DFT results

Ta<sub>4</sub>Te<sub>5</sub>Se<sub>3</sub> (Cm) by optB86b-vdW (remark: doubtful: it includes the strain energy of another functional's geometry) → E<sub>mix</sub> (ref. TaSe<sub>2</sub> and TaTe<sub>2</sub>, both P-3m1) 7.155 meV per atom
LaAlSi (P-6m2) by HSE06 (remark: without LO-TO splitting) → ω<sub>max</sub>(Γ) 426 1/cm; vs experimental value: LaAlSi (body-centered tetragonal, LaPtGe-type, I41md): highest zone-centre phonon = 422 cm⁻¹ (single crystal, 300 K, polarized Raman spectroscopy)
Cu<sub>5</sub>NiSn<sub>2</sub> (I4/mmm) by PET-OMat-S (machine-learned potential) → formation energy per atom 0.00 eV/atom
Sc3CoNi2 (P4/mmm) by LDA+SOC → calculated energy gap 0.00 eV